Q: What does HSE06 give for Ag4(AsO4)Cl in P21?
A: The theoretical bandgap energy is 1.67 eV.

Task: estimate the r²SCAN result for K3LiIrO4 in C2/m.
Answer: net magnetic moment μ 0.00 μ_B/atom

Q: What does PBE give for ScFe2P2 in I4/mmm?
A: The theoretical bandgap energy is 0.00 eV.

Task: estimate the r²SCAN+rVV10 result for RbLiPtTe2 in P21/m.
Answer: net magnetic moment μ 0.00 μ_B/atom

Task: estimate the HSE06 result for cryolite-type Na3ScF6.
Answer: volume per atom 13.3 Å3/atom
Experimentally, Na3ScF6 (P21/c) has a volume of 13.20 Å³/atom (diffraction).

Q: What does r²SCAN give for LiV3O6 in R-3?
A: The net magnetic moment μ is 0.40 μ_B/atom.

Task: estimate the PBE result for Mn2TaSi in Fm-3m.
Answer: K0 241 GPa

Task: estimate the optB86b-vdW result for PtTeSe in P-3m1.
Answer: net magnetic moment μ 0.00 μ_B/atom

Task: estimate the r²SCAN+U result for CoRuO4 in Cmmm.
Answer: density 6.50 g/cm^3, energy relative to competing phases 29 meV/atom and density of states at the Fermi level 0.14 per eV per atom

Task: estimate the r²SCAN result for CoNi in R-3m.
Answer: volume per atom 10.6 Å3/atom

Q: What does r²SCAN give for LiGdPdPb6 in R3m?
A: The net magnetic moment μ is 0.00 μ_B/atom.

Q: What does r²SCAN+rVV10 give for Tl2Hg2Se3S in P1?
A: The volume per atom is 29.1 Å3/atom.

Q: What does r²SCAN give for ZrRuB in P-62m?
A: The E_f is -0.76 eV per atom.

Task: estimate the r²SCAN+rVV10 result for Cd2SnSe4 in I-4.
Answer: net magnetic moment μ 0.00 μ_B/atom

Q: What does r²SCAN give for V3CrAl2C2 in P3m1 (no spin)?
A: The density is 5.07 g/cm^3, the atomization energy per atom is 5.45 eV per atom and the density of states at the Fermi level is 0.59 per eV per atom.

Q: What does r²SCAN+rVV10 give for Cs2ReSe4 in Pnma?
A: The K0 is 16 GPa.

Task: estimate the HSE06 result for CoSbO4 in I41md.
Answer: theoretical bandgap energy 3.49 eV

Task: estimate the r²SCAN result for LuAsS in P4/nmm.
Answer: density 7.98 g/cm^3, energy relative to competing phases -1 meV/atom, atomization energy per atom 5.05 eV per atom and density of states at the Fermi level 0.07 per eV per atom

Q: What does r²SCAN give for Hf2NiPt in P21/m?
A: The volume per atom is 17.4 Å3/atom.

Task: estimate the r²SCAN result for Co4Ge2P7S3 in P1.
Answer: theoretical bandgap energy 0.24 eV

Q: What does r²SCAN give for LaFe4Si12 in Im-3?
A: The K0 is 112 GPa.

Task: estimate the r²SCAN+U+V result for CrF4 in I41md (element: Cr).
Answer: average linear-response Hubbard U (r2SCAN) 5.44 eV and average metal–ligand intersite Hubbard V from linear response (r2SCAN) 0.93 eV

Q: What does r²SCAN give for Os2SiB2 in P63/mmc?
A: The volume per atom is 10.8 Å3/atom.

Q: What does r²SCAN give for Ru2MnSn in Fm-3m?
A: The net magnetic moment μ is 0.00 μ_B/atom.